Calculations on zinc scandium tin nitride (ZnSc2SnN4) (space group Pm) with r2SCAN yield an atomic volume of 14.0 Å3/atom.
With PBEsol, we obtain for La3Zn2Sn2 intermetallic (space group Immm) an atomic volume of 27.4 Å3/atom.
With SevenNet-0 (machine-learned potential), we obtain for Ti2Co5NiAl4 (space group I4/mmm) an atomic volume of 12.3 Å3/atom.
Calculations on WSbS5 (space group C2/c) with PBEsol yield an atomic volume of 21.7 Å3/atom.
With r2SCAN, we obtain for Pt2CuAl intermetallic (space group P2/m) an atomic volume of 14.2 Å3/atom.
With LDA, we obtain for CaLiGa3 intermetallic (space group I-4m2) an atomic volume of 18.5 Å3/atom.
With r2SCAN, we obtain for Ag5Se2Cl (space group C2/m) (+1.6% biaxial strain in the (001) plane) an atomic volume of 21.7 Å3/atom.
With rVV10, we obtain for Ti2Br5F (space group Amm2) an atomic volume of 27.1 Å3/atom.
With PBEsol, we obtain for Zr5BSn3 (space group P63/mcm) an atomic volume of 19.9 Å3/atom.
With HSE06, we obtain for cobalt silicide (Co3Si) (space group P63/mmc) (+1.5% uniaxial strain along [1-100]) an atomic volume of 10.1 Å3/atom.
In experiments on HgI2 (Cmc21), the volume is 40.75 Å³/atom (diffraction). With rev-vdW-DF2, we obtain for yellow HgI2 (space group Cmc21) an atomic volume of 40.0 Å3/atom.
Calculations on InCuPbS3 (space group Ama2) with r2SCAN yield an atomic volume of 21.0 Å3/atom.